First-principles data

When the neutral Mn vacancy in MnS [R3̄m] (supercell of 28 atoms) is calculated with PBE, the avg. 1NN radial relaxation around the defect (+ outward, − inward) is 0.137 angstrom and the largest displacement magnitude among host-lattice atoms is 0.151 angstrom.

In the lab, Bi2S3 (Pnma) shows a bulk modulus of 36.6 GPa (pressure-volume equation of state). When Bi₂S₃ [C2/m] is calculated with PBE+D3(BJ), the K0 is 37 GPa.

Experiment gives bulk KF (Fm-3m) a band gap of 11.0 eV. When the (001) surface of KF [Fm-3m] (8.1 Å film) is calculated with PBE0@PBE, the computed Eg is 7.8 eV.

When Si substituting for N in a sheet of BN (1 in 16) is calculated with PBEsol, the net μ_spin per cell is 1 μ_B and the highest spin magnetic moment among all atomic sites is 0.247 μ_B.

We ran LDA on N substituting for C (4-fold site) in rhombohedral Al₄C₃ ((0001)-oriented, in-plane biaxial strain of -1.5%, 1 of 12 sites doped) (remark: doubtful) and found that its net μ_spin per cell is 0.004 μ_B and its highest spin magnetic moment among all atomic sites is 0.000 μ_B.

We ran PBE on the (110) surface of chalcopyrite CuAlS2 [I-42d] (9.4 Å film) and found that its mean nearest-neighbour (NN) spacing is 2.251 angstrom, its separation of the film's two opposite outermost atomic planes is 8.333 angstrom and its minimum nearest-neighbour distance is 2.175 angstrom.

When MoSSe [P3̄m1] is calculated with PBE+D3(BJ), the unit-cell edge length a is 3.213 angstrom and the c-axis lattice parameter is 12.42 angstrom.

As measured, CdSb (Pbca) has a volume of 28.46 Å³/atom (diffraction). When CdSb [Pbca] is calculated with MACE-MPA-0 (machine-learned potential), the average volume per atom is 30 Å³/atom.

We ran MACE-MPA-0 (machine-learned potential) on the neutral Ta vacancy in TaWS₂Se₂ [P3m1] (vs. pure elements, 24 atoms/cell) (remark: doubtful: it includes the strain energy of another functional's geometry) and found that its defect formation energy is 4.3 eV.

When a (1 0 0)-oriented surface of BiPO₄ [Cmcm] (10.5 Å slab) is calculated with PBEsol, the electron affinity (EA) is 4.2 eV.

When Au₃CuSn₄ [C2/m] is calculated with SevenNet-l3i5 (machine-learned potential), the enthalpy of formation is -0.1 eV per atom.

We ran PET-OMat-S (machine-learned potential) on HfZr₃C₂N₂ [Cm] and found that its enthalpy of formation is -1.4 eV per atom.

We ran PET-OMat-S (machine-learned potential) on a (0 1 0)-oriented surface of InGaAsP [Pmc2₁] (21.5 Å slab) and found that its E_surf is 0.5 J m⁻².

We ran PBE+D3(BJ) on Mg substituting for Li (9-fold site) in Li₃Sb [P6₃/mmc] (16.7% Mg substitution) and found that its computed energy of the lowest unoccupied state relative to the highest occupied state is 0.000 eV.

When Sc substituting for Sn in Pb2SnTiO6 [P4mm] (1 in 4) is calculated with PBEsol, the ΔE_sub is -3.5 eV.

We ran PBEsol on Sc substituting for Hf in Ba2HfZrO6 [P4/mmm] (1 in 4) (remark: doubtful: the moment doesn't fit the electron count, so bands are partly filled on this k-mesh) and found that its net μ_spin per cell is 0.618 μ_B and its highest spin magnetic moment among all atomic sites is 0.049 μ_B.

When MgGeO2 [Pm] is calculated with PBEsol, the static relative permittivity is 19.

In the lab, BPS4 (α, orthorhombic, I222) shows a density of 2.12 g/cm³ (calculated from measured lattice parameters, X-ray). When BPS₄ [I4̄] is calculated with r2SCAN, the unit-cell edge length a is 5.337 angstrom, the c-axis lattice parameter is 8.027 angstrom, the mass per unit volume is 2.470 g/cm3, the mean nearest-neighbour (NN) spacing is 1.953 angstrom and the minimum nearest-neighbour distance is 1.931 angstrom.

Experiment gives HfTiO4 (Pbcn) a density of 7.21 g/cm³. When HfTiO₄ [I4̄m2] is calculated with r2SCAN, the unit-cell edge length a is 3.887 angstrom, the c-axis lattice parameter is 10.04 angstrom, the mass per unit volume is 6.354 g/cm3, the mean nearest-neighbour (NN) spacing is 1.983 angstrom and the average distance from Ti to its 6 nearest neighbors is 1.978 angstrom.

We ran r2SCAN on an isolated sheet of Mo₂S₃Te and found that its VBM depth below vacuum is 5.6 eV.

When a (001)-oriented film of SrTe (thickness of about 13 Å, with substitution of the outermost Sr by Sn) is calculated with PBE, the electron affinity (EA) is 4.1 eV.

We ran PW91 on ScPtBi [F-43m] and found that its average volume per atom is 23 Å³/atom.

When BaFe₂S₃ [Cmcm] is calculated with PBEsol, the DOS near EF (about ±0.4 eV) is 0.615 states/eV per atom.

When a neutral Si antisite on the Ni site (site 1 of 3) in PtNi₃Ge₂Si₂ [Pm] (supercell of 32 atoms) is calculated with PBE, the avg. 1NN radial relaxation around the defect (+ outward, − inward) is 0.041 angstrom and the largest displacement magnitude among host-lattice atoms is 0.237 angstrom.

When Mg₂Zn₃O₅ [Imm2] is calculated with r2SCAN, the enthalpy of formation is -2.2 eV per atom.

When an isolated sheet of HfTaSe₄ [P2/m] (1-layer) is calculated with PBE+D3(BJ), the enthalpy of formation is -0.9 eV per atom.

We ran PBEsol on ZnCd2S3 [Cmc21] and found that its mass per unit volume is 4.695 g/cm3, its mean nearest-neighbour (NN) spacing is 2.389 angstrom, its unit-cell edge length a is 12.04 angstrom, its unit-cell edge length b is 6.954 angstrom, its c-axis lattice parameter is 6.529 angstrom and its average distance from Zn to its 4 nearest neighbors is 2.325 angstrom.

We ran PW91 on a (0001)-oriented surface of C40 MoSi₂ (8.8 Å slab) (remark: doubtful: it includes the strain energy of another functional's geometry) and found that its E_surf is 2.0 J m⁻².

We ran PBE on a neutral Ga antisite on the In site in CuPt-ordered InGaAs₂ (supercell of 28 atoms) and found that its computed energy of the lowest unoccupied state relative to the highest occupied state is 0.000 eV.

We ran PET-MAD-S 1.6 (machine-learned potential) on In substituting for Mg in MgAl₃B₈ [P6/mmm] (1-in-4 replacement) and found that its ΔE_sub is 2.9 eV.

We ran PBE on Zn substituting for In in AlIn [R3̄m] (1-in-16 replacement) (remark: doubtful: the k-mesh, or the interpolation on it, may be too coarse) and found that its DOS near EF (about ±0.4 eV) is 0.352 states/eV per atom.

When a (0 0 1)-oriented surface of rutile VO₂ [P4₂/mnm] (4.2 Å slab) is calculated with PBEsol, the E_surf is 1.6 J m⁻².